DFT results

r2SCAN predicts that Mn₂Rh₂BiSb [P4̄m2] has a volume of 19.7 Å³/atom. PET-MAD-S 1.6 (machine-learned potential) predicts that Cs₂PbF₂At₂ [I4/mmm] (at a pressure of 1.5 GPa) has a volume of 33.1 Å³/atom. HISS predicts that TiAgF₆ [P1̄] (biaxially strained by +1.5% in the (001) plane) has a volume of 16.3 Å³/atom. As measured, unstrained TiAgF6 (P-1) has a volume of 14.10 Å³/atom (diffraction). r2SCAN+D3(BJ) predicts that POCl [P4/nmm] has a volume of 14.4 Å³/atom. PBEsol predicts that Ti5TaN6 [P-3m1] has a volume of 9.5 Å³/atom. HSE06+D3 gives 3R-tungsten disulfide (ε_[11̄00] = -2.4%, uniaxial) a volume of 17.8 Å³/atom. Measurements on unstrained WS2 (R3m) find a volume of 17.74 Å³/atom (diffraction). PBEsol predicts that lanthanum oxide [P4₂/mcm] has a volume of 18.3 Å³/atom. When La2O3 (Ia-3) is measured, the volume is 18.62 Å³/atom (diffraction). PET-OMat-S (machine-learned potential) predicts that K₃InBr₄ [I4/mmm] (biaxially strained by +1.2% in the (001) plane) has a volume of 38.4 Å³/atom. PET-OMAD-S (machine-learned potential) predicts that ZnV₂Ga₄ [I4/mmm] has a volume of 15.1 Å³/atom. PET-OMAD-S (machine-learned potential) gives Ba₄Zn [I4/m] a volume of 46.9 Å³/atom. r2SCAN gives RbNaZn2Sb2 [P-3m1] a volume of 29.4 Å³/atom. PBEsol gives CsK₂Rb₂F₅ [C2/m] (ε_[001] = -3%, uniaxial) a volume of 21.3 Å³/atom. SOGGA gives AgCuC2 [C2/m] a volume of 11.2 Å³/atom. SevenNet-l3i5 (machine-learned potential) predicts that Mg₆NPBi₂ [Fm3̄m] has a volume of 20.5 Å³/atom. PET-OMAD-S (machine-learned potential) predicts that ZrCuSn [P6₃mc] has a volume of 18.3 Å³/atom. HSE06 gives MgCd2ZnSSe3 [Pm] a volume of 25.9 Å³/atom.